DFT results

Q: What does rev-vdW-DF2 give for hexagonal germanium carbide (#194) (-3.6% strain along [0001], no Poisson relaxation) (remark: without LO-TO splitting)?
A: The highest phonon wavenumber at q = 0 (without LO–TO splitting) is 844 cm⁻¹.

Q: What does DFT (LDA) give for alpha-cobalt (#194) (magnetic ordering: 90° spiral)?
A: The near-Fermi-level density of states (DOS, window half-width ≈ 0.4 eV) is 1.907 states/eV per atom, the maximum spin magnetic moment on a single atom is 0.965 Bohr magnetons and the ΔE with respect to the parallel-spin start is 84.89 meV per Co atom.
In experiments on Co (P63/mmc), the ordered moment is 1.71 μB (powder, for Co).

Q: What does DFT-r2SCAN give for trigonal CaZrN<sub>2</sub>O<sub>8</sub> (#147)?
A: The bulk modulus B<sub>0</sub> is 65 GPa.

Q: What does DFT-HSE06 give for beta-RbCrCl<sub>3</sub>?
A: The volume per atom is 28.4 Å³ per atom.

Task: estimate the DFT-r2SCAN result for tetragonal Mg<sub>2</sub>HfZrRh<sub>2</sub>Ga<sub>2</sub> (#115).
Answer: volume per atom 17.0 Å³ per atom

Task: estimate the DFT-HSE06 result for Mo3Nb7 (C2/m).
Answer: volume per atom 17.0 Å³ per atom

Task: estimate the rev-vdW-DF2 result for trigonal Nb<sub>2</sub>Ta<sub>2</sub>SSe<sub>7</sub> (#156).
Answer: volume per atom 21.4 Å³ per atom

Task: estimate the DFT-HSE06 result for tetragonal Nb<sub>5</sub>Ni (#123) (remark: doubtful: it includes the strain energy of another functional's geometry).
Answer: ΔE<sub>f</sub> 0.00 eV atom⁻¹

Task: estimate the DFT-r2SCAN result for tetragonal TiNb<sub>4</sub>C<sub>4</sub> (#87) (uniaxial strain ∥ [110]: -2%).
Answer: theoretical energy gap 0.00 eV

Q: What does PET-OMat-S (machine-learned potential) give for monoclinic SrFeAl<sub>2</sub> (#11)?
A: The ΔE<sub>f</sub> is -0.10 eV atom⁻¹.

Task: estimate the DFT (LDA) result for hexagonal Mo<sub>2</sub>Co<sub>3</sub>Al (#194) (remark: doubtful: it includes the strain energy of another functional's geometry).
Answer: ΔE<sub>f</sub> -0.21 eV atom⁻¹

Task: estimate the DFT (LDA) result for tetragonal WSbBi (#139).
Answer: theoretical energy gap 0.00 eV

Task: estimate the HSE12s result for rhombohedral Au<sub>3</sub>VSSe<sub>3</sub> (#160).
Answer: theoretical energy gap 1.29 eV

Task: estimate the DFT-r2SCAN result for orthorhombic Co<sub>4</sub>AgCu (#38).
Answer: near-Fermi-level density of states (DOS, window half-width ≈ 0.2 eV) 0.655 states/eV per atom, spin polarization around the Fermi energy -58.70 %, Hill shear modulus 55.99 GPa, E<sub>VRH</sub> 150.6 GPa, maximum spin magnetic moment on a single atom 2.021 Bohr magnetons and polycrystalline Poisson's ratio ν (Hill average) 0.345

Task: estimate the DFT-PBEsol result for rhombohedral MnPtO<sub>3</sub> (#148).
Answer: maximum spin magnetic moment on a single atom 4.174 Bohr magnetons

Task: estimate the rVV10 result for C56H62Si2 (P-1).
Answer: volume per atom 8.9 Å³ per atom
Measurements on it find a volume of 9.25 Å³/atom (100 K, diffraction).

Q: What does vdW-DF2 give for monoclinic HfSnS<sub>3</sub>Se (#6)?
A: The polycrystalline Poisson's ratio ν (Hill average) is 0.271.

Q: What does DFT-r2SCAN give for rhombohedral Nb<sub>6</sub>Pt<sub>7</sub> (#166)?
A: The volume per atom is 16.7 Å³ per atom.

Task: estimate the SCAN+rVV10 result for CaHF (F-43m).
Answer: lowest photon energy hν with α ≥ 10 μm⁻¹ 5.483 eV, reflectance (589 nm) 6.478 %, refractive index n (λ = 589 nm) 1.683, absorption index k at 589 nm 0.000, refractive index n (λ = 193 nm) 1.677 and absorption index k at 193 nm 0.688

Task: estimate the DFT-PBEsol result for tetragonal Ru<sub>3</sub>Co<sub>3</sub>Ni (#107) (-3% isotropic strain within the (001) plane).
Answer: strain component in the direction normal to (001) 3.256 %

Q: What does rev-vdW-DF2 give for rhombohedral InAlO<sub>3</sub> (#161)?
A: The effective mass of electrons is 0.30 m_e.

Task: estimate the M08-HX result for trigonal zinc(II) oxide (#156).
Answer: theoretical energy gap 5.90 eV
In the lab, ZnO (P63mc) shows a band gap of 3.2 eV (bulk).

Q: What does DFT-PBEsol give for orthorhombic TaAu<sub>3</sub> (#59)?
A: The ΔE<sub>f</sub> is -0.07 eV atom⁻¹.

Task: estimate the DFT (LDA) result for trigonal Ta<sub>3</sub>TiW<sub>2</sub>C<sub>3</sub> (#156) (remark: doubtful: it includes the strain energy of another functional's geometry).
Answer: ΔE<sub>f</sub> -0.49 eV atom⁻¹